Simulation summary

Within DFT-HSE06, a (001) slab of BaIr4In6 (~10 Å thick, indexed on the ordered crystal's axes, outermost In replaced by Al) is found to have a computed E_gap of 0.00 eV.
MgScNi (Cmcm, no. 63) was studied in HSEsol, where its computed E_gap equals 0.00 eV.
Within HSEsol, Zr3Ni (Cmcm, no. 63) is found to have a computed E_gap of 0.00 eV.
Within DFT-PBEsol, V11Co (001) (Immm, no. 71) (slab thickness = 12.3 Å) is found to have a computed E_gap of 0.00 eV.
FeGe2 (P42/mnm, no. 136) was studied in TPSSh (remark: doubtful), where its computed E_gap equals 0.55 eV. When FeGe2 (I4/mcm) is measured, the band gap is 0 eV (metallic, no gap).
CsKPb2Br6 (Amm2) was studied in HSE12, where its computed E_gap equals 3.91 eV.
Within HSE12s, AuCu2Zn (110) (Pmm2, no. 25) (slab thickness = 4.3 Å) is found to have a computed E_gap of 0.00 eV.
Within DFT-r2SCAN, MgScZn3 (001) (Cmcm, no. 63) (slab thickness = 8.7 Å) is found to have a computed E_gap of 0.00 eV.
Within HISS, the (100) surface of YAu2Ga2 (P4/nmm) (8.5 Å film) is found to have a computed E_gap of 0.00 eV.
MgHgTeSe (Pm) was studied in HSE12s, where its computed E_gap equals 1.21 eV.
Within HISS, MgAc2O4 (100) (I4/mmm, no. 139) (slab thickness = 7.9 Å) is found to have a computed E_gap of 4.16 eV.
Hf5NbRu4 (P4/mmm, no. 123) was studied in DFT-r2SCAN, where its computed E_gap equals 0.00 eV.